LiI (#225) by LDA → hole mass (harmonic mean over directions) 0.714 m_e, shear modulus (Hill average) 17.13 GPa, Young's modulus (Hill average) 42.13 GPa, elastic constant C11 49.27 GPa, elastic constant C12 14.31 GPa, elastic constant C44 16.91 GPa [observed: shear modulus 10.89 GPa (rock salt, single crystal, 295 K, Hill average of single-crystal constants, ultrasonic pulse), Young's modulus 27.45 GPa (NaCl structure, polycrystal, 298 K, Voigt-Reuss-Hill average of single-crystal constants, from single-crystal elastic constants), C11 29.07 GPa (NaCl type, single crystal, 295 K), C12 14 GPa (rock salt, single crystal), C44 13.5 GPa (300 K)]
zinc-blende ZnS (F-43m) by PBEsol → hole mass (harmonic mean over directions) 0.354 m_e, shear modulus (Hill average) 34.54 GPa, Young's modulus (Hill average) 90.58 GPa, elastic constant C11 107.8 GPa, elastic constant C12 66.08 GPa [observed: hole mass 0.59 m_e (zincblende, 300 K), shear modulus 33 GPa (cubic, 293 K, polycrystal average from single-crystal data), Young's modulus 74.5 GPa (zinc blende), C11 98.1 GPa (zinc blende), C12 65.3 GPa (single crystal, 300 K)]
w-BN (P63mc) by RPBE+D3 → hole mass (harmonic mean over directions) 0.692 m_e
KLi3I4 (#221) by PBE+D3(BJ) → hole mass (harmonic mean over directions) 0.738 m_e, shear modulus (Hill average) 11.99 GPa, Young's modulus (Hill average) 29.77 GPa, highest zone-centre vibration of the computed cell 207.4 cm⁻¹, Poisson's ratio (Hill average) 0.241, longitudinal speed of sound in a polycrystal 3.049 km/s
layered LiCoO2 (R-3m), -1% biaxial strain in the (10-10) plane by WC (remark: doubtful) → hole mass (harmonic mean over directions) 3.772 m_e
wurtzite BeO by PW91 → hole mass (harmonic mean over directions) 1.050 m_e
InAl2P2As (#119) by PBE → hole mass (harmonic mean over directions) 0.237 m_e
cubic BAs (#216), uniaxial strain ∥ [111]: +4.5%, transverse dimensions constant by PBE+D3(BJ) → hole mass (harmonic mean over directions) 0.242 m_e, energy relative to the unstrained cell 27.02 meV/atom, uniaxial stress, positive in tension 13.60 GPa
wurtzite GeC, pressurized to 1.5 GPa by PBEsol → hole mass (harmonic mean over directions) 0.455 m_e
ScGaN2 (R3m), on the lattice of ScInN2 by PBE → hole mass (harmonic mean over directions) 0.800 m_e
NaCl-type AgCl by GFN1-xTB (tight binding) (remark: doubtful) → hole mass (harmonic mean over directions) 0.946 m_e
Sc2GaN3 (I4/mmm) by LDA (VWN) → hole mass (harmonic mean over directions) 0.343 m_e
CuAu-ordered GaAlN2 (P-4m2) by PBE → hole mass (harmonic mean over directions) 0.516 m_e
wurtzite ZnO (#186), (0001)-plane biaxial strain: +1% by PBEsol → hole mass (harmonic mean over directions) 0.407 m_e, shear modulus (Hill average) 40.23 GPa, Young's modulus (Hill average) 110.2 GPa, elastic constant C11 200.6 GPa, elastic constant C12 121.4 GPa [observed: unstrained ZnO (P63mc): hole mass 0.59 m_e (overall value), Young's modulus 129 GPa (approximate, value used for microwire), C12 121.1 GPa (single crystal); unstrained ZnO (wurtzite, P63mc): shear modulus 45.55 GPa (single crystal, 293 K, Hill average from single-crystal constants, ultrasonic pulse), C11 206 GPa (298 K)]
Al4Sb3As (#215) by LDA → hole mass (harmonic mean over directions) 0.189 m_e, shear modulus (Hill average) 34.36 GPa, Young's modulus (Hill average) 86.57 GPa, highest zone-centre vibration of the computed cell 359.7 cm⁻¹, energy of mixing from AlAs and AlSb in the F-43m structure 23.46 meV/atom, Poisson's ratio (Hill average) 0.260
cubic BaF2 by LDA (VWN) → hole mass (harmonic mean over directions) 3.466 m_e